Simulation summary

Formula  Space group  System  measured  Functional  Remark  Result
Ge3C  P-3m1, No. 164  -  -  hybrid DFT (HSE06)  -  elastic Debye temperature 443.6 K
BaAgAsSe3  P2_1/m, No. 11  -  -  SevenNet-l3i5 (machine-learned potential)  -  energy of formation -0.74 eV per atom
CuCNO  P6_3mc, No. 186  -  -  TASK  -  mean electron mass 0.68 electron masses
delta1-molybdenum mononitride  -  -  MoN (P63mc): shear modulus 190 GPa (ultrasonic sound velocities)  PET-OMAD-S (machine-learned potential)  -  shear modulus (Hill average) 120.4 GPa; Young's modulus (Hill average) 321.8 GPa; elastic constant C11 484.9 GPa; elastic constant C12 194.9 GPa; elastic constant C13 259.8 GPa; elastic constant C33 565.7 GPa
MgNbCuNi  F-43m  on the lattice of MgNbIrNi  -  DFT (r2SCAN)  -  net moment 0.00 μB per atom
LaTiPd2  P4/mmm  on the lattice of LaScPd2  -  DFT (r2SCAN)  -  mean distance to the nearest neighbour 2.893 Å; mean distance from the Ti site to its 8 nearest neighbours 2.763 Å
chalcopyrite zinc silicon nitride  -  -0.5% biaxial strain parallel to (001)  ZnSiN2 (Pna21): refractive index 2.18 (film, at 676.4 nm, in the basal plane, TM guided mode, assumed to be n_y)  HSE06+BSE  -  refractive index at 589 nm with excitons 2.332
Ba2BiNbO6  C2/m, No. 12  -  -  TASK  doubtful  mean electron mass 0.57 electron masses
ZnAl2SeS3  Cm, No. 8  -  -  DFT (LDA)  -  energy of formation -1.07 eV per atom
SrInClBr2  P2_1/m, No. 11  -  -  WC  doubtful: it includes the strain energy of another functional's geometry  energy of formation -1.71 eV per atom
GeSi2C2Sn  I-4m2, No. 119  -  -  PET-OMat-S (machine-learned potential)  without LO-TO splitting  top optical phonon 610 cm⁻¹
BaN2  C2/c  -  -  r2SCAN+SOC  -  density of states within about 0.2 eV of the Fermi level 0.474 states/eV per atom
MnAl4  Im-3m, No. 229  -  -  DFT (r2SCAN)  -  net moment 0.00 μB per atom
Ba4Co2Ag2CN  I4/mmm, No. 139  -  -  hybrid DFT (HSE06)  -  density of states within about 0.4 eV of the Fermi level 0.371 states/eV per atom; highest zone-centre vibration of the computed cell 719.1 cm⁻¹
CdSn4O5  I-4m2, No. 119  -  -  DFT (LDA)  doubtful: it includes the strain energy of another functional's geometry  energy of formation -1.14 eV per atom
GaAl2As3  P3m1, No. 156  -  -  hybrid DFT (HSE06)  -  calculated band gap 1.99 eV
ordered CdSe0.2Te0.8  R3m, No. 160  -  -  DFT-PBEsol  -  lowest optical phonon at the zone centre (negative if imaginary) 20.92 cm⁻¹
Zn6ZrO8  Fm-3m  -  -  optPBE-vdW  -  volume 11.3 Å³ per atom
ordered Ba0.25Ca0.75S  P4/mmm, No. 123  -  -  hybrid DFT (HSE06)  -  calculated smallest direct gap 3.173 eV
BaYSe2F  P4/mmm  -3% biaxial strain in the (001) plane, other dimensions held  -  DFT (r2SCAN)  -  energy relative to the unstrained cell 25.94 meV/atom; mean in-plane stress, positive in tension -5.495 GPa
AgCd2AlTe4  I-42m, No. 121  pressure: 1.5 GPa  -  DFT (r2SCAN)  -  static permittivity 10.0
La2RhC  Immm, No. 71  -  -  mBEEF  doubtful: it includes the strain energy of another functional's geometry  energy of formation -0.41 eV per atom
Ti3Fe2Ga3  P-62m  -  -  BEEF-vdW  -  density of states within about 0.4 eV of the Fermi level 0.747 states/eV per atom
Pb6SSe5  C2/m  -0.5% biaxial strain in the (100) plane  -  DFT-PBEsol  -  energy relative to the unstrained cell 0.328 meV/atom; mean in-plane stress, positive in tension -0.377 GPa